DFT results

DD-r²SCANH predicts that CdI2-type silicon(IV) sulfide in P-3m1 (applied [11-20]–[0001] shear of +3.6%) has a theoretical energy gap of 2.48 eV.

HSE06 hybrid DFT predicts that Sn2GaO in R3m has a theoretical energy gap of 0.00 eV.

PBEsol+DMFT gives BaSrNb2O6 in Fm-3m (at a pressure of 2.5 GPa) a theoretical energy gap of 0.00 eV.

GLLB-SC gives zinc silicon nitride (ZnSiN2) in P3m1 (at a pressure of 3 GPa) a theoretical energy gap of 2.07 eV.

HSE06 hybrid DFT predicts that BeCdGe2As4 in I-4 (+2% [001] uniaxial strain) has a theoretical energy gap of 0.96 eV.

r2SCAN meta-GGA gives CsScGeBr6 in P312 (at 2 GPa) a theoretical energy gap of 2.65 eV.

SCAN predicts that V4Fe3W in Im-3m (remark: doubtful) has a theoretical energy gap of 0.00 eV.

AM05 gives HfPtSi in F-43m (at a pressure of 7.5 GPa) a theoretical energy gap of 1.39 eV.

DD-RSH-CAM gives Sc3YAl2N6 in P-3m1 a theoretical energy gap of 1.33 eV.

Experiment gives unstrained SnS0.25Se0.75 (alloy, Pnma) a band gap of 0.99 eV (77 K). LC-ωPBE+SOC gives ordered SnS0.25Se0.75 in R-3m (-3.6% [1-100] uniaxial strain) (remark: doubtful: the cells may be in different spin or electronic states, so their differences needn't come from the stated change) a theoretical energy gap of 0.43 eV.

CAM-B3LYP predicts that K3Lu3Se2S4 in C2/m has a theoretical energy gap of 6.11 eV.

PBE0 predicts that CaZn2As2 in P-3m1 (biaxially strained by -3% in the (0001) plane) has a theoretical energy gap of 2.03 eV.